Simulation summary

At the HSE06+D3 level, TeAsI in P21/m shows a calculated band gap of 1.33 eV.
According to HSE12, the GaZnPdRh (110) surface in #99 (thickness t = 12.9 Å) has a calculated band gap of 0.00 eV.
At the DFT-HSE06 level, NpOs2Si2 in I4/mmm shows a calculated band gap of 0.00 eV.
At the DFT (LDA) level, SnGeSSe in Pmmn shows a calculated band gap of 0.00 eV.
According to HISS, the Cu₃Zr (0001) surface in #194 (thickness t = 10.4 Å) has a calculated band gap of 0.00 eV.
At the DFT (LDA) level, the (100) surface of Ge2Si in P2/m (10.3 Å film, hydrogen-capped) shows a calculated band gap of 1.16 eV.
At the PBEsol+DMFT level, CoCr₃ in #71 shows a calculated band gap of 0.00 eV.
At the HISS level, the Zn₃Ni₄Ge (100) surface in #139 (thickness t = 3.8 Å) shows a calculated band gap of 0.00 eV.
At the DFT-PBEsol level, the Zn₅Hf₄Sc (110) surface in #123 (thickness t = 4.6 Å) shows a calculated band gap of 0.00 eV.
According to HISS, the Bi₈AuNi₃ (0001) surface in #148 (thickness t = 7.5 Å) has a calculated band gap of 0.00 eV.
According to DFT-PBEsol, the Sn₆In₅ (100) surface in #12 (thickness t = 9.1 Å) has a calculated band gap of 0.00 eV.
At the mBEEF level, a (010) film of MgSiPAs (~8 Å thick ({110} of the parent tetragonal lattice)) shows a calculated band gap of 1.24 eV.
At the SCAN+rVV10 level, Mg₃Se₂S in #8 shows a calculated band gap of 3.34 eV.
At the DFT-PBEsol level, a (311) film of Al₂Au (~13 Å thick) shows a calculated band gap of 0.00 eV.
According to PBEsol+SOC, the (001) surface of NdP5 in P21/m (5.2 Å film) (remark: doubtful: the result may owe much to the strain of another method's geometry) has a calculated band gap of 0.00 eV.
According to DFT-HSE06, the GaZn₃Cu (100) surface in #63 (thickness t = 6.4 Å) has a calculated band gap of 0.00 eV.
According to DFT-HSE06, ordered PbS₀.₅Se₀.₅ in #129 has a calculated band gap of 0.78 eV. Experiment gives PbS0.5Se0.5 (alloy, Fm-3m) a band gap of 0.33 eV (300 K).
At the DFT-HSE06 level, PtTa in #51 shows a calculated band gap of 0.00 eV. When PtTa (phase not stated) is measured, the band gap is 0 eV (a metal, no gap).
At the HSE03 level, the ZnCdMgS₃ (10-10) surface in #186 (thickness t = 3.4 Å) shows a calculated band gap of 2.18 eV.
According to PBEsol+DMFT, CoTiSi in #189 has a calculated band gap of 0.00 eV.
According to SCAN0, Sb2SnTe4Se in P1 has a calculated band gap of 1.96 eV.
According to vdW-DF3-opt1, ordered SnS₀.₅Te₀.₅ in #26 has a calculated band gap of 0.41 eV.
According to DFT-HSE06, IrFe₃ in #166 has a calculated band gap of 0.00 eV.
At the rSCAN level, RhIrP₄ in #7 shows a calculated band gap of 0.53 eV.
According to DFT-HSE06, the AuCaSb (11-20) surface in #186 (thickness t = 9.3 Å) has a calculated band gap of 0.53 eV.
At the DFT-HSE06 level, Al₂NiLu in #63 shows a calculated band gap of 0.00 eV.
According to DFT (LDA), the (101) surface of BaRh2Ge2 in I4/mmm (3.9 Å film) has a calculated band gap of 0.00 eV.
According to DFT-HSE06, the Hf₃C₂N (10-10) surface in #164 (thickness t = 8.4 Å) has a calculated band gap of 0.00 eV.
According to DFT-HSE06, Ba₄Si₂Te₅S₃ in #1 has a calculated band gap of 2.61 eV.
At the DFT-HSE06 level, Ta₄N₃ in #69 shows a calculated band gap of 0.00 eV.
According to HSE12s, the Fe₅Mn₂ (001) surface in #2 (thickness t = 12.3 Å) has a calculated band gap of 0.00 eV.
At the PBEsol+DMFT level, Co₆Hf₂B in #225 shows a calculated band gap of 0.00 eV.